Simulation summary

formula  space group  case  experiment  functional  remark  average volume per atom [Å3/atom]
CuInSn2O6  R3, #146  uniaxial [11-20] strain of -2%  -  vdW-DF-cx  -  12.6
Zn7Cu  Fmmm  -3% biaxial strain in the (010) plane  -  DFT-PBEsol  -  13.2
corundum-type V2O3  R-3c, #167  -1% equibiaxial strain in (11-20)  unstrained V2O3 (R-3c): volume 9.88 Å³/atom (diffraction)  DFT-PBEsol  doubtful  9.3
CuZnAlSe3  Cm  -  -  SG4  -  21.7
InGa3BSb5  R3m, #160  -  -  DFT-r2SCAN  -  27.9
Ag4CuNiSn2  Pm, #6  uniaxial [100] strain of +0.5%  -  DFT-PBEsol  -  16.5
ZrTiN2  C2, #5  -  -  DFT-PBEsol  -  10.6
ZnMg5Se4Te2  P3m1, #156  -  -  DFT-HSE06  -  28.0
PtNiGeSi  Pm, #6  -  -  SevenNet-0 (machine-learned potential)  -  14.4
Sr4Ni3AuIn4  Pm, #6  -  -  DFT-PBEsol  -  23.3
C7H7ClO4  P-1  at 2 GPa  C7H7ClO4 (P-1) at ambient pressure: volume 10.36 Å³/atom (120 K, diffraction)  rVV10  -  9.1
4Hb-TaS2  P63/mmc  +1% biaxial strain in the (0001) plane  unstrained TaS2 (Fmm2): volume 35.06 Å³/atom (diffraction)  r²SCAN+D3(BJ)  -  19.5
Sc4SSe5  C2/m  -  -  DFT-r2SCAN  -  23.9
Mg2Cu2BiSb  P-4m2, #115  -  -  DFT-PBEsol  -  20.3
C13H6F3I2N  P212121  -  volume 13.91 Å³/atom (120 K, diffraction)  DFT (LDA)  -  12.8
Sn2ZrS4Te2  P-3m1  at 4 GPa  -  DFT (LDA)  -  21.9
Ni2BiSbO8  Imm2  -  -  SevenNet-0 (machine-learned potential)  -  11.8
ScIrCoSn  F-43m, #216  -  -  DFT-PBEsol  -  15.6
Ag3Ga2AlSeS5  P1  -  -  PET-OMat-S (machine-learned potential)  -  22.5
ZnH12TeO9  R3  at 3 GPa  -  DFT-r2SCAN  -  8.2
Sc2O3  Pbcn  -  Sc2O3 (Ia-3): volume 11.80 Å³/atom (diffraction)  DFT (LDA)  -  10.8
D0a TaNi3  -  -  volume 12.22 Å³/atom (diffraction)  HISS  -  11.8
PdGeS  Pca21, #29  -0.75% equibiaxial strain in (010)  -  optPBE-vdW  -  17.7
Tl2TeO2F4  I4/m, #87  -  -  DFT-r2SCAN  -  18.4
Ca2Ir4ZnSi3  P-4m2  -  -  DFT-HSE06  -  16.8
V5CoGe2  P-4m2  -  -  DFT-r2SCAN  -  12.8
Nb4In3  I4/mmm, #139  -  -  PET-OMat-S (machine-learned potential)  -  20.2
GeSnSTe  P4/mmm, #123  external pressure of 2 GPa  -  SCAN  -  25.1
Cd3PbS3Se  P4/mmm  -  -  DFT-r2SCAN  -  22.7
C4H8N2O2Se  P-1, #2  -  -  r²SCAN+D3(BJ)  -  9.6
W6TeS3  Amm2, #38  -  -  r²SCAN+rVV10  -  17.7
NiGa4  P3121, #152  -  -  SevenNet-l3i5 (machine-learned potential)  -  16.4